Calculations on In2SbAs (space group P-4m2) with r2SCAN+rVV10 yield a theoretical band gap of 0.00 eV. When InAs0.50Sb0.50 (alloy, zinc blende, F-43m) is measured, the band gap is 0.11 eV (film, 5 K, magneto-infrared transmission).
With r²SCAN, we obtain for BiGa2In3 (space group Pn-3m) a theoretical band gap of 0.00 eV.
With HSE06, we obtain for AgAmBr6Fr2 (space group Fm-3m) a theoretical band gap of 2.00 eV.
With HSE06, we obtain for C2H7N7O (space group P21/c) a theoretical band gap of 5.45 eV.
Calculations on Mg6Pd2Sn (space group Immm) with r²SCAN yield a theoretical band gap of 0.00 eV.
With HSE06, we obtain for CeO10Th4 (space group R-3m) a theoretical band gap of 3.54 eV.
With HSE06, we obtain for AcAs4PaSr2 (space group P2/m) a theoretical band gap of 0.68 eV.
With HSE06, we obtain for CsO8PmSe2 (space group P-3) (remark: 4f levels left out) a theoretical band gap of 6.20 eV.